formula & space group & case & method & remark & calculated lowest direct band-gap energy E$_{dir}$ [eV] & expt. \\
\hline
Zn$_4$S$_2$SeTe & I$\bar{4}$2m, no. 121 & - & PBE0 & - & 2.987 & - \\
MgSnO3 & R3c & - & DFT (PBEsol) & - & 2.525 & - \\
sphalerite-type CdTe & - & under 3 GPa & DD-r²SCANH & - & 1.919 & CdTe (sphalerite, F-43m) at ambient pressure: band gap = 1.5 eV (at Γ) \\
AlSiS & R$\bar{3}$m, no. 166 & under 4 GPa & HSE06+D3(BJ) & - & 2.476 & - \\
Pb$_5$S$_2$Se$_2$Te & R3m, no. 160 & -2% [0001] uniaxial strain & DFT (PBEsol) & doubtful: the gap is so narrow that the bands may be crossed or inverted & 0.261 & - \\
ScGaN2 & P4/nmm & on the lattice of ScInN2 & r²SCAN+D3(BJ) & doubtful: a control may not isolate what it is meant to, or may not be quite as described & 1.093 & - \\
SnPbSi$_2$O$_8$ & Cmm2, no. 35 & - & DD-RSH-CAM & - & 3.524 & - \\
MgAgCl3 & R-3 & +4.5% biaxial strain in the (0001) plane & HSE06 hybrid DFT & - & 4.660 & - \\
CaCdZn$_2$Te$_4$ & P$\bar{4}$m2, no. 115 & - & HSE06 hybrid DFT & - & 1.975 & - \\
hexagonal LiO & P6$_3$/mmc, no. 194 & - & HSE06 hybrid DFT & - & 4.447 & optical gap = 3.0 eV (powder, 295 K, UV/Vis diffuse reflectance) \\
Be$_2$HgZnTe$_4$ & Pmm2, no. 25 & - & B1WC & - & 2.257 & - \\
3R-MoS$_2$ & R3m, no. 160 & (0001)-plane biaxial strain: -2.4% & r²SCAN+D3(BJ) & - & 2.120 & - \\